Simulation summary

compound & symmetry & system & method & remark & calculated smallest direct gap [eV] & observed \\
\hline
monoclinic Sn$_{2}$GeSiO$_{8}$ & P2/m & +1.5% (001) biaxial strain & PBEsol & - & 1.278 & - \\
ZB gallium arsenide & - & uniaxial [110] strain of +3%, laterally clamped & PBEsol0 & - & 1.171 & unstrained GaAs (sphalerite, F-43m): band gap = 1.42 eV (298 K) \\
monoclinic Ga$_{4}$N$_{3}$F$_{3}$ & C2 & - & HSE06@PBE & - & 2.678 & - \\
orthorhombic vanadium pentoxide & Pmmn & +1% (100) biaxial strain & PBE0 & - & 4.461 & unstrained V2O5 (Pmmn): smallest direct gap = 2.3 eV (powder, diffuse reflectance) \\
rhombohedral zinc silicon nitride & R-3m & -2% (0001) biaxial strain & HSE06@PBE & - & 4.402 & - \\
CuAu-I ordered GaInAs2 & P-4m2 & at 1.5 GPa & r2SCAN0 & - & 1.705 & Ga0.5In0.5As (alloy, F-43m): band gap = 0.72 eV (polycrystal, 300 K, direct, n = 5e16 to 2.5e18 cm-3, photoconductivity) \\
CdF2 & P-3m1 & - & LDA & - & 2.366 & CdF2 (Fm-3m): smallest direct gap = 8.4 eV \\
rhombohedral Sr$_{2}$SiCO$_{6}$ & R32 & +1% (0001) biaxial strain & PBE & - & 3.419 & - \\
orthorhombic In$_{4}$AlSb$_{5}$ & Imm2 & - & PBE & doubtful: the gap is so narrow that the bands may be crossed or inverted & 0.028 & - \\
orthorhombic Ag$_{3}$LiZn$_{2}$S$_{4}$ & Imm2 & under an applied pressure of 5 GPa & PBEsol & - & 0.786 & - \\
hexagonal WMo$_{3}$Se$_{8}$ & P-6m2 & - & rSCAN & - & 1.242 & - \\
germanium selenide & - & nanosheet & HSE06@PBE & - & 1.260 & - \\